formula	case	functional	average volume per atom [Å3/atom]	measured
wurtzite CuCl	(0001) in-plane biaxial strain of -1%	PET-OMat-S (machine-learned potential)	19.5	unstrained CuCl (P63mc): volume = 21.25 Å³/atom (diffraction)